Within DFT-LDA, O4SiSn (space group P6_3mc) (remark: doubtful: it includes the strain energy of another functional's geometry) is found to have a formation enthalpy of -2.23 eV/atom.

Within Tersoff (force field), O2Si (space group P6_322) (at 2 GPa) (remark: without LO-TO splitting) is found to have a highest Γ-point phonon frequency of 1266 cm⁻¹. Measurements on O2Si (P42/mnm) at ambient pressure find a highest zone-centre phonon of 966.2 cm⁻¹ (Raman).

Within HSE06 hybrid DFT, a two-dimensional crystal of CaH2O2 is found to have an ionization potential (IP) of 6.04 eV.

Within SevenNet-l3i5 (machine-learned potential), Ba2O6TaTi (space group P4/mmm) ((001) in-plane biaxial strain of -2%) is found to have a V/N of 13.4 Å3/atom.

Within SevenNet-0 (machine-learned potential), AgH2LiO2 (space group Pma2) (remark: doubtful: it relaxed to a cell whose proportions differ from the given one's by over 8%; without LO-TO splitting) is found to have a highest Γ-point phonon frequency of 3824 cm⁻¹.

Within DFT-LDA, Nb2CN (space group Imma) (remark: doubtful: it includes the strain energy of another functional's geometry) is found to have a formation enthalpy of -1.14 eV/atom.

hexagonal delafossite CuO2Sc was studied in DFT (PBEsol), where its V/N equals 12.5 Å3/atom. Experimentally, it has a volume of 12.79 Å³/atom (300 K, diffraction).

Within DFT-LDA, Al3B5N8 (space group P3m1) is found to have a theoretical bandgap energy of 0.00 eV.

C2CrTa (space group P-6m2) (at 20 GPa) was studied in RPBE+SOC, where its D(E) averaged from about 0.2 eV below to about 0.2 eV above E_F equals 0.616 states/eV per atom and its average Fermi velocity equals 3.778 10⁵ m/s.

Within PET-OMAD-S (machine-learned potential), MoSi4W (space group C2/m) ((001) in-plane biaxial strain of +2%) is found to have a V/N of 13.7 Å3/atom.

Mo (space group Fm-3m) was studied in r2SCAN+rVV10 (remark: doubtful: the cell is unstable against strain in DFT), where its stiffness matrix element C11 equals 92.58 GPa, its stiffness matrix element C12 equals 341.0 GPa and its stiffness matrix element C44 equals -34.64 GPa.

Within DFT (PBE), In4P3Sb (space group P-43m) is found to have a formation enthalpy of -0.16 eV/atom.

Within HSEsol, ScGa2In3N6 (space group Cm) is found to have a theoretical bandgap energy of 1.87 eV.

Within PBE+D3(BJ), As2CuI2Ir (space group P2_1/c) (at 2 GPa) is found to have a D(E) averaged from about 0.4 eV below to about 0.4 eV above E_F of 0.471 states/eV per atom.

In3N2Sb (space group P3m1) was studied in DFT (PBEsol), where its theoretical bandgap energy equals 0.00 eV.

B2NP (space group P-6m2) was studied in DFT-LDA, where its CBM effective mass equals 0.08 m_e.

AlGa3P5Tl (space group R3m) was studied in PET-MAD-S 1.6 (machine-learned potential), where its V/N equals 21.7 Å3/atom.

Within PBE+U, GdNi3Sn6 (space group Pmmn) is found to have a formation enthalpy of -0.24 eV/atom.

B1 InN was studied in DFT (PBE) (remark: without LO-TO splitting), where its highest Γ-point phonon frequency equals 251 cm⁻¹. Experimentally, InN (F-43m) has a highest zone-centre phonon of 457 cm⁻¹ (film, Raman scattering).

η-AuSn4 (space group Ccce) was studied in DFT (PBE), where its volumetric mass density equals 8.465 g/cm3, its average distance from each atom to its closest neighbor equals 2.913 Å, its length of lattice vector a equals 6.609 Å, its b equals 11.98 Å, its unit-cell parameter c equals 6.657 Å and its average of the 8 shortest interatomic distances from the Au site equals 2.924 Å. As measured, it has a = 6.547, b = 11.757, c = 6.496 Å (X-ray diffraction, on the paper's own axes). As measured, AuSn4 (η, PtSn4 type, Aea2) has a density of 9.2 g/cm³.

Al5As3P2 (space group I-4m2) was studied in GFN1-xTB (tight binding), where its V/N equals 21.5 Å3/atom.

Within PBE0, TiO2 (space group P3121) (-0.5% uniaxial strain along [11-20]) is found to have a theoretical bandgap energy of 5.84 eV. When unstrained TiO2 (anatase, I41/amd) is measured, the band gap is 3.3 eV (approximate value).

Within SevenNet-0 (machine-learned potential), ScBP2 (space group Amm2) is found to have a formation enthalpy of -0.45 eV/atom.

Within PET-OMat-S (machine-learned potential), WC-type NbN (space group P-6m2) (at 4 GPa) is found to have a wavenumber of the lowest-lying optical phonon at the Brillouin zone centre (negative if imaginary) of 531.6 cm⁻¹.